HSE06 hybrid DFT predicts that InGa3PBi3 (space group Pmm2) (on the lattice of InGa3PSb3) (remark: without LO-TO splitting) has a highest optical phonon frequency at Γ of 316 cm⁻¹.
DFT (PBEsol) predicts that RuCo2Ni2 (space group R-3m) (remark: without LO-TO splitting) has a highest optical phonon frequency at Γ of 294 cm⁻¹.
DFT-LDA predicts that ordered PbSe₀.₂₅Te₀.₇₅ (space group #65) (remark: without LO-TO splitting) has a highest optical phonon frequency at Γ of 118 cm⁻¹.
DFT (PBEsol) predicts that InZnF3 (space group Pm-3m) (remark: without LO-TO splitting) has a highest optical phonon frequency at Γ of 369 cm⁻¹.
r2SCAN meta-GGA predicts that Cs4BaSr3Bi4 (space group I-42m) (+1.6% biaxial strain in the (001) plane, other dimensions held) (remark: without LO-TO splitting) has a highest optical phonon frequency at Γ of 129 cm⁻¹.
PET-OMAD-S (machine-learned potential) predicts that BaSrMo2O8 (space group Pm) (remark: without LO-TO splitting) has a highest optical phonon frequency at Γ of 901 cm⁻¹. In experiments on BaSrMo2O8 (alloy, I41/a), the highest zone-centre phonon is 892 cm⁻¹ (FT-Raman).
r2SCAN meta-GGA gives Li₂SnF₆ (space group #162) (remark: without LO-TO splitting) a highest optical phonon frequency at Γ of 572 cm⁻¹.
SevenNet-l3i5 (machine-learned potential) gives BaPbZnO₂Br₂ (space group #8) (remark: without LO-TO splitting) a highest optical phonon frequency at Γ of 613 cm⁻¹.
DFT (PBEsol) gives CaZn7O8 (space group P3m1) (+2.25% biaxial strain in the (10-10) plane) (remark: without LO-TO splitting) a highest optical phonon frequency at Γ of 536 cm⁻¹.
PET-OMat-S (machine-learned potential) gives Mg2CdZnO4 (space group P3m1) (remark: without LO-TO splitting) a highest optical phonon frequency at Γ of 604 cm⁻¹.
r2SCAN meta-GGA predicts that Rb₂Li₂TeSe (space group #74) (+2% uniaxial strain along [001], other dimensions held) (remark: without LO-TO splitting) has a highest optical phonon frequency at Γ of 335 cm⁻¹.
DFT (PBEsol) gives Zr₅AlC₂ (space group #187) (remark: without LO-TO splitting) a highest optical phonon frequency at Γ of 573 cm⁻¹.
PET-OMat-S (machine-learned potential) gives Ta₅Al (space group #65) (remark: without LO-TO splitting) a highest optical phonon frequency at Γ of 290 cm⁻¹.
PET-OMAD-S (machine-learned potential) gives GeSi₅ (space group #44) (remark: without LO-TO splitting) a highest optical phonon frequency at Γ of 495 cm⁻¹.
HSE06 hybrid DFT gives Nb₅Ag (space group #65) (-3% uniaxial strain along [100]) (remark: without LO-TO splitting) a highest optical phonon frequency at Γ of 239 cm⁻¹.
CHGNet 0.3.0+D3(BJ) (machine-learned potential) predicts that MoSSe (space group #8) (+1.5% biaxial strain in the (100) plane) (remark: without LO-TO splitting) has a highest optical phonon frequency at Γ of 389 cm⁻¹. Experimentally, MoSSe (Janus 2H-type monolayer, P3m1) has a highest zone-centre phonon of 444 cm⁻¹ (monolayer, 10 K, Raman).
r2SCAN meta-GGA predicts that CaPdGeSi₂ (space group #107) (remark: without LO-TO splitting) has a highest optical phonon frequency at Γ of 323 cm⁻¹.
MACE-MPA-0 (machine-learned potential) predicts that Ta₃NbAs₄Se₄ (space group #6) (remark: doubtful: it relaxed to a cell whose proportions differ from the given one's by over 8%; without LO-TO splitting) has a highest optical phonon frequency at Γ of 216 cm⁻¹.
PET-OMAD-S (machine-learned potential) predicts that HfZr3C2N2 (space group Cmmm) (remark: without LO-TO splitting) has a highest optical phonon frequency at Γ of 658 cm⁻¹.
EAM (force field) gives Ta₂AlCo₅ (space group #21) (remark: without LO-TO splitting) a highest optical phonon frequency at Γ of 342 cm⁻¹.
r2SCAN meta-GGA gives BaLaCuSe₃ (space group #63) (remark: without LO-TO splitting) a highest optical phonon frequency at Γ of 186 cm⁻¹.
DFT (PBEsol) predicts that ordered Hf₀.₅Zr₀.₅Pd (space group #47) (remark: without LO-TO splitting) has a highest optical phonon frequency at Γ of 168 cm⁻¹.
r2SCAN meta-GGA predicts that Ca₃La₂ (space group #166) (at 4 GPa) (remark: without LO-TO splitting) has a highest optical phonon frequency at Γ of 185 cm⁻¹.
PET-OMat-S (machine-learned potential) predicts that CoPd₃ (space group #221) (remark: without LO-TO splitting) has a highest optical phonon frequency at Γ of 212 cm⁻¹.
r2SCAN meta-GGA predicts that NiBi₂ (space group #12) (+2.4% uniaxial strain along [001], other dimensions held) (remark: without LO-TO splitting) has a highest optical phonon frequency at Γ of 212 cm⁻¹.
HSE06 hybrid DFT gives CoCu2In2 (space group P3m1) (at 16 GPa) (remark: without LO-TO splitting) a highest optical phonon frequency at Γ of 262 cm⁻¹.
r2SCAN meta-GGA gives Ti₆Cd₂Cu (space group #69) (+0.75% uniaxial strain along [010]) (remark: without LO-TO splitting) a highest optical phonon frequency at Γ of 283 cm⁻¹.
PET-OMat-S (machine-learned potential) predicts that MnCoNiCd (space group #216) (remark: without LO-TO splitting) has a highest optical phonon frequency at Γ of 231 cm⁻¹.
optB86b-vdW gives δ-WN (space group P-6m2) (remark: without LO-TO splitting) a highest optical phonon frequency at Γ of 489 cm⁻¹.
r2SCAN+D3(BJ) predicts that tellurantimony (Sb₂Te₃) (+1.2% shear strain between [11-20] and [0001]) (remark: without LO-TO splitting) has a highest optical phonon frequency at Γ of 174 cm⁻¹. As measured, unstrained Sb2Te3 (rhombohedral, R-3m) has a highest zone-centre phonon of 165 cm⁻¹ (Raman spectroscopy).
DFT (PBEsol) predicts that ordered MgS₀.₄Te₀.₆ (space group #119) (+1.8% shear strain between [110] and [001]) (remark: without LO-TO splitting) has a highest optical phonon frequency at Γ of 331 cm⁻¹.
r2SCAN meta-GGA gives KFePb₂O₆ (space group #146) (remark: not the ground state; without LO-TO splitting) a highest optical phonon frequency at Γ of 614 cm⁻¹.